DFT results

| Formula | Space group | Case | Functional | Remark | Result | experiment |
|---|---|---|---|---|---|---|
| MnNi4 | I4/m | - | MACE-MPA-0 (machine-learned potential) | - | formation energy -0.06 eV/atom | - |
| Au2Al3 | P-3m1 | - | PET-MAD-S 1.6 (machine-learned potential) | - | lowest optical phonon at the zone centre (negative if imaginary) 45.28 cm⁻¹ | - |
| zinc silicon nitride | R3m | (10-10) in-plane biaxial strain of -0.5% | r²SCAN+D3(BJ) | - | energy relative to the unstrained cell 0.671 meV/atom; mean in-plane stress, positive in tension -1.957 GPa | - |
| Ba2SrO3 | P-3m1 | - | DFT (PBEsol) | - | hole mass (harmonic mean over directions) 1.487 m_e; shear modulus (Hill average) 42.91 GPa; Young's modulus (Hill average) 109.6 GPa; elastic constant C11 135.4 GPa; elastic constant C12 52.28 GPa | - |
| zinc blende boron phosphide | F-43m | (111)-plane biaxial strain: -3.6%, cell clamped out of plane | r2SCAN meta-GGA | - | energy relative to the unstrained cell 48.98 meV/atom; mean in-plane stress, positive in tension -20.02 GPa | - |
| Sn2AsTe | R-3m | - | DFT-LDA | - | volume 26.2 Å³/atom | - |
| KCdF2Br | P4/mmm | - | SCAN+rVV10 | - | formation energy -2.23 eV/atom | - |
| Cs2KMoF6 | Fm-3m | - | HSEsol | - | highest zone-centre vibration of the computed cell 544.1 cm⁻¹; largest spin moment on one atom 1.949 μB | - |
| Hf2SiO | P63/mmc | (0001) in-plane biaxial strain of +0.5% | r2SCAN meta-GGA | - | lowest optical phonon at the zone centre (negative if imaginary) 60.31 cm⁻¹ | - |
| CdI2-type zirconium ditelluride | - | - | MS0 | - | calculated band gap 0.00 eV | - |
| ottemannite tin sesquisulfide | Pnma | (001) in-plane biaxial strain of -0.5% | HSE06 hybrid DFT | - | calculated band gap 1.23 eV | unstrained Sn2S3 (Pnma): band gap = 1.14 eV (powder, optical measurement) |
| Ga2AlP2As | P-3m1 | under 3 GPa | r2SCAN meta-GGA | - | volume 16.8 Å³/atom | - |
| Ni2Au | I4/mmm | - | r2SCAN meta-GGA | - | density 13.46 g/cm³; mean distance to the nearest neighbour 2.493 Å; lattice constant a 2.748 Å; lattice constant c 10.27 Å; mean distance from the Ni site to its 12 nearest neighbours 2.612 Å | - |
| copper indium diselenide | P-4m2 | (001) in-plane biaxial strain of +3% | r2SCAN meta-GGA | - | lattice constant a 4.250 Å; lattice constant c 5.548 Å; density 5.572 g/cm³; mean distance to the nearest neighbour 2.494 Å; shortest distance from Se to its first shell of neighbours 2.446 Å; longest distance from Se to its first shell of neighbours 2.638 Å | unstrained CuInSe2 (chalcopyrite, I-42d): density = 5.77 g/cm³ |
| ZnCd3Se4 | P-43m | - | PET-OMAD-S+D3(BJ) (machine-learned potential) | - | mean lattice thermal conductivity at 300 K 4.923 W/(m K); mean lattice thermal conductivity at 300 K with a single isotope of each element 5.035 W/(m K) | - |
| CrSe | P63/mmc | - | MACE-MPA-0 (machine-learned potential) | - | highest zone-centre vibration of the computed cell 182.4 cm⁻¹ | - |
| ScAsS4 | P-1 | - | r²SCAN+D3(BJ) | - | volume 22.6 Å³/atom | - |
| Sr2ZnCd3Pb2Si2 | C2 | - | DFT (PBEsol) | - | formation energy -0.20 eV/atom | - |
| BaAu2Bi2 | P21/m | - | DFT (PBEsol) | - | lowest optical phonon at the zone centre (negative if imaginary) 27.54 cm⁻¹ | - |
| SrAgI6 | P-1 | - | DFT-LDA | doubtful: it relaxed to a cell whose proportions differ from the given one's by over 8% | density of states within about 0.4 eV of the Fermi level 0.495 states/eV per atom | - |
| LaY4 | I4/m | - | PET-OMAD-S (machine-learned potential) | - | volume 31.7 Å³/atom | - |
| CaCd4Se4Te | Cm | - | DFT-LDA | doubtful: it includes the strain energy of another functional's geometry | energy of mixing from Ca5Se4Te and Cd5Se4Te in the I4/m structure 10.01 meV/atom | - |
| LiTlS | P3m1 | - | N12 | - | elastic Debye temperature 129.0 K | - |
| ordered Zn0.75Cd0.25 | R-3m | - | HSE06 hybrid DFT | doubtful: it includes the strain energy of another functional's geometry | formation energy 0.08 eV/atom | - |
| Sr2ScAlO6 | Fm-3m | - | HSE06 hybrid DFT | doubtful: it includes the strain energy of another functional's geometry | formation energy -2.64 eV/atom | - |
| CaAuGe | P63/mmc | - | r²SCAN+SOC | - | density of states within about 0.2 eV of the Fermi level 0.711 states/eV per atom | - |
| Pt3Se4S4 | R3 | - | MACE-MPA-0 (machine-learned potential) | - | highest zone-centre vibration of the computed cell 306.5 cm⁻¹ | - |
| chalcopyrite lithium indium selenide | I-42d | - | r²SCAN+D3(BJ)-ATM | without LO-TO splitting | highest zone-center phonon 358 cm-1 | - |
| CsRbPdH4 | Pmmm | - | DFT (PBEsol) | without LO-TO splitting | highest zone-center phonon 1842 cm-1 | - |
| Ir4GeSi | P4/mmm | - | r2SCAN meta-GGA | - | formation energy -0.28 eV/atom | - |
| K6Cd3O | C2/m | - | r2SCAN meta-GGA | - | formation energy -0.35 eV/atom | - |
| Cu2NiSiO4 | P2/m | - | HSE06 hybrid DFT | - | shortest distance from Cu to its first shell of neighbours 1.854 Å; longest distance from Cu to its first shell of neighbours 1.859 Å | - |